Simulation summary

compound; space group; case; theory; remark; result; experiment
Ne; P63/mmc; -; HSE06+D3; -; calculated minimum direct band gap 14.73 eV; Ne (solid, Fm-3m): band gap = 21.5 eV (solid)
O9 Pb3 Ti2 Zr1; Cmmm; 6 GPa; HSE06; -; calculated minimum direct band gap 3.279 eV; -
α-carbon tetrafluoride; C2/c; 6 GPa; MN12-SX; -; calculated minimum direct band gap 13.05 eV; -
Al1 B5 N4 P2; R3; (0001) biaxial strain, ε = +0.5%; r2SCAN; -; calculated minimum direct band gap 2.917 eV; -
Hg1 Pb2 S5 Sn2; Cm; (001) biaxial strain, ε = +1.5%; HSEsol; -; calculated minimum direct band gap 1.028 eV; -
antiperovskite Sr3SnO; Pm-3m; -; SOGGA11-X; -; calculated minimum direct band gap 1.454 eV; -
tungsten trioxide; P-421m; ε_[001] = -2.4%, uniaxial; PBEsol; -; calculated minimum direct band gap 1.409 eV; unstrained WO3 (P21/c): smallest direct gap = 3.5 eV (direct optical gap, photoelectrochemical)
chalcopyrite CuBSe2; -; +1% biaxial strain in (100), no Poisson relaxation; HSE06; -; "calculated minimum direct band gap 2.490 eV; median energy of optical excitations 6.245 eV; E_strain 2.603 meV per atom; average of the two in-plane principal stresses (tension taken as positive) 2.103 GPa"; -
tin dioxide; P-3m1; -; LDA; -; calculated minimum direct band gap 1.913 eV; SnO2 (rutile, P42/mnm): band gap = 3.7 eV
ordered Hf0.5Ti0.5S2; P-3m1; -; TASK; -; calculated minimum direct band gap 0.793 eV; -
aluminum arsenide; -; -; PBEsol+D3(BJ); -; calculated minimum direct band gap 1.876 eV; smallest direct gap = 3.02 eV (zincblende, 300 K, earlier measurement quoted from literature)
Bi4Se3Te3; R-3m; -; LDA; -; calculated minimum direct band gap 0.289 eV; -
ordered Mg0.25Cd0.25Zn0.5Te; P3m1; -; HSE12; -; calculated minimum direct band gap 2.326 eV; -
cadmium hexafluorozirconate; R-3; -; r²SCAN0; -; calculated minimum direct band gap 9.933 eV; -
Ruddlesden-Popper barium orthostannate; -; -; r2SCAN; -; calculated minimum direct band gap 3.790 eV; -
tetragonal germanium dioxide; -; ε_[100] = +0.5%, uniaxial; PBE0@PBE; -; calculated minimum direct band gap 4.167 eV; unstrained GeO2 (rutile, P42/mnm): band gap = 4.68 eV (10 K, optical absorption)
Ag2 O4 Pb1 Si1; I-4; 4 GPa; GW (G0W0 from PBEsol); -; calculated minimum direct band gap 2.298 eV; -
Ag3 Na1 Sn1 Te4; P-43m; -; sX-LDA; -; calculated minimum direct band gap 0.226 eV; -
ordered Mg0.4Cd0.6Se0.8Te0.2; Imm2; fixed Mg2Zn3Se4Te cell; r2SCAN; -; calculated minimum direct band gap 1.710 eV; -
Cs3 F6 Rh1; C2/m; ε_[010] = -1%, uniaxial; B3PW91; -; calculated minimum direct band gap 4.817 eV; -
Bi1 Cd3 Cl3; Pm; -; DD-PBE0; doubtful: the cells may differ in a second way, such as a distortion that only some of them made, so their differences needn't come from the stated change; calculated minimum direct band gap 1.478 eV; -
Ac1 Cs1 S2; P63/mmc; -; HSEsol; -; calculated minimum direct band gap 3.608 eV; -
La2STeH2; P-3m1; +1% uniaxial strain along [1-100]; MVS; -; calculated minimum direct band gap 2.250 eV; -
ordered Ba0.5Sr0.5SbO3; Cm; -; PBEsol; -; calculated minimum direct band gap 1.700 eV; -
Al2 O6 Pt1 Sr1; R-3; -; LDA; -; calculated minimum direct band gap 2.969 eV; -
Hg1 Pb5 Se1 Te5; P3m1; -; TPSSh; -; calculated minimum direct band gap 1.283 eV; -
epsilon-tellurium tetraiodide; -; -; rev-vdW-DF2; -; calculated minimum direct band gap 1.401 eV; -
Ge2 H6 O2 Se1; Cmcm; -; HSE06+D3; -; calculated minimum direct band gap 3.876 eV; -
sanmartinite (zinc tungstate); -; ε = +2% along [001], all other strain components zero; HSE06; -; "calculated minimum direct band gap 4.465 eV; E_strain 3.709 meV per atom; σ (uniaxial, tension positive) 5.607 GPa"; -
As4 Ba3 Cu2 Mg2; P-3m1; ε_[11-20] = -1%, uniaxial; B1WC; -; calculated minimum direct band gap 1.274 eV; -
Al1 As1 H1 Rb1; P63mc; -; HSEsol; -; "calculated minimum direct band gap 2.959 eV; hole effective mass m_h* harmonically averaged over directions 0.359 m₀"; -
C2 N2 Se3; Pnma; 2 GPa; DD-r²SCANH; -; calculated minimum direct band gap 3.563 eV; -